Calculated properties

Compound, Space group, Case, experiment, Theory, Remark, Result
MoCo2Al, #123, at the lattice parameters of NbCo2Al, -, DFT (PBEsol), -, density of states within about 0.2 eV of the Fermi energy 0.596 states/eV per atom; average band velocity magnitude at EF 3.333 10⁵ m/s; unscreened plasma energy averaged over polarisation directions 4.478 eV; ωp (basal plane) 4.567 eV; c-axis Drude plasma frequency 4.294 eV; ⟨ρλ⟩ (orientational average) 11.57 10⁻¹⁶ Ω m²
epsilon-hafnium dihydride, -, under biaxial strain of +0.8% in the (001) plane, unstrained HfH2 (I4/mmm): volume 8.79 Å³/atom (diffraction), DFT (PBEsol), -, volume 8.5 Å3/atom
rock-salt niobium monocarbide, #225, -, volume 11.16 Å³/atom (diffraction), RPBE, -, volume 11.4 Å3/atom
Zn2SeTe, P-4m2, +2% uniaxial strain along [001], -, DFT (PBEsol), -, lowest zone-centre optic mode frequency (negative when imaginary) 60.71 cm⁻¹; directionally averaged lattice thermal conductivity κL at room temperature 12.08 W/m·K; lattice contribution to the thermal conductivity normal to the c axis at room temperature 12.18 W/m·K; κph ∥ c at room temperature 11.88 W/m·K; isotropic average of the lattice thermal conductivity tensor at room temperature in the absence of isotopic disorder 12.54 W/m·K
TaNbP2, #7, -, -, DFT (PBE), -, transverse acoustic velocity vT in polycrystalline form 3.652 km/s; ΘD (elastic) 479.8 K
orthorhombic calcium chloride, #58, -, "band gap 10.5 eV (single crystal, XPS and quantum yield)", GLLB-SC, -, theoretical smallest valence-to-conduction band gap at the same k-point 9.732 eV
Ge2SiC, #115, [001] axis strained uniaxially by -3%, -, PBE+D3, -, density of states within about 0.2 eV of the Fermi energy 0.041 states/eV per atom; strain energy 7.760 meV/atom; uniaxial stress σ (positive in tension) -4.871 GPa
cubic lead magnesium tungstate, -, -, -, vdW-DF2, -, me* 1.06 m_e
YAg, Pm-3m, -, "a = 3.62 Å (CsCl type, 298 K)", DFT (PBEsol), -, unit-cell parameter a 3.585 angstrom; theoretical density 7.094 g/cm3; average nearest-neighbour interatomic distance 3.104 angstrom
zinc-blende SnGe, -, under biaxial strain of -3% in the (001) plane, -, DFT (PBEsol), -, vL (polycrystal) 4.231 km/s; transverse acoustic velocity vT in polycrystalline form 2.318 km/s; ΘD (elastic) 254.7 K
NbMo, #221, -, -, r2SCAN meta-GGA, doubtful: it includes the strain energy of another functional's geometry, ΔE_mix vs. Im-3m Mo and Im-3m Nb -132.9 meV/atom
LaSnPb2, #123, -, -, r2SCAN meta-GGA, -, formation energy per atom -0.56 eV atom⁻¹
GeSi3, #156, under biaxial strain of -3% in the (0001) plane, -, Tersoff (force field), -, volume 19.7 Å3/atom
CaZn2P2, #164, [0001] axis strained uniaxially by -3%, -, HSE06@PBE, -, theoretical energy gap 1.33 eV
K4H3I, #221, -, -, PET-OMAD-S (machine-learned potential), -, GH 9.48 GPa; Hill-averaged Young's modulus 23.59 GPa; frequency of the highest optical mode at Γ in the computed cell 464.3 cm⁻¹; ν (Hill average) 0.244; vL (polycrystal) 3.867 km/s; transverse acoustic velocity vT in polycrystalline form 2.251 km/s
NbRu2Ir, #123, -, -, DFT (PBEsol), -, density of states within about 0.2 eV of the Fermi energy 0.909 states/eV per atom; average band velocity magnitude at EF 4.845 10⁵ m/s; GH 166.9 GPa; Hill-averaged Young's modulus 425.2 GPa; elastic modulus C11 461.8 GPa; elastic modulus C12 241.3 GPa
gray antimony (Sb), -, under biaxial strain of +2% in the (0001) plane, "unstrained Sb (R-3m): volume 29.96 Å³/atom (4 K, diffraction)", DFT (PBE), -, volume 33.1 Å3/atom
Li2ZrN2, P-3m1, +1.6% biaxial strain in the (0001) plane, -, GW (G0W0@PBEsol), -, theoretical smallest valence-to-conduction band gap at the same k-point 3.494 eV
defect chalcopyrite CdAl2Se4, I-4, -, "band gap 2.95 eV (single crystal, 295 K, transmittance and reflectance)", HSE06@PBE, -, theoretical energy gap 2.99 eV
PdAgSn2, #164, -, -, DFT (PBEsol), -, density of states within about 0.2 eV of the Fermi energy 0.353 states/eV per atom; average band velocity magnitude at EF 9.905 10⁵ m/s; GH 23.66 GPa; Hill-averaged Young's modulus 65.43 GPa; elastic modulus C11 111.7 GPa; elastic modulus C12 92.56 GPa
sphalerite zinc telluride, -, [111] axis strained uniaxially by +1%, "unstrained ZnTe (F-43m): longitudinal speed of sound 3.8 km/s (298 K); unstrained ZnTe (zincblende, F-43m): Debye temperature 223 K (from elastic constants, low-temperature limit)", DFT (PBEsol), -, vL (polycrystal) 3.810 km/s; transverse acoustic velocity vT in polycrystalline form 2.054 km/s; ΘD (elastic) 224.7 K
Mg2Ni3N, #166, -, -, DFT (PBEsol), -, volume 11.4 Å3/atom
NaCl-type tin arsenide, -, -, -, DFT (PBE), -, density of states within about 0.2 eV of the Fermi energy 0.312 states/eV per atom; average band velocity magnitude at EF 15.03 10⁵ m/s; unscreened plasma energy averaged over polarisation directions 8.873 eV; ⟨ρλ⟩ (orientational average) 9.289 10⁻¹⁶ Ω m²
CdAlGaS4, I-4, -, -, DFT-LDA, -, volume 21.2 Å3/atom
ZnSiN2, R3m, -1.5% biaxial strain in the (0001) plane, -, DFT (PBEsol), -, volume 10.2 Å3/atom
HfNbCSi, P4/mmm, -, -, PET-OMat-S (machine-learned potential), without LO-TO splitting, highest optical phonon frequency at Γ 460 cm⁻¹
rock-salt lead(II) telluride, #225, -, "bulk modulus 39.76 GPa (NaCl-type, 298 K, adiabatic)", DFT (PBEsol), -, bulk elastic modulus 45 GPa
TiTaNb2C4, #119, -, -, r2SCAN meta-GGA, without LO-TO splitting, highest optical phonon frequency at Γ 649 cm⁻¹
VFeSb, F-43m, on the lattice of NbFeSb, -, WC, -, net spin moment 0.00 μ_B/atom
zinc-blende indium(III) phosphide, -, [111] axis strained uniaxially by +1%, "unstrained InP (zincblende, F-43m): highest zone-centre phonon 308.2 cm⁻¹ (4.2 K, quoted from earlier work)", PET-OMat-S+D3(BJ) (machine-learned potential), without LO-TO splitting, highest optical phonon frequency at Γ 295 cm⁻¹
Zr3CN2, #139, -, -, r2SCAN meta-GGA, -, formation energy per atom -1.69 eV atom⁻¹
RhAl3, Pm-3m, -, -, PW91, doubtful, average band velocity magnitude at EF 5.722 10⁵ m/s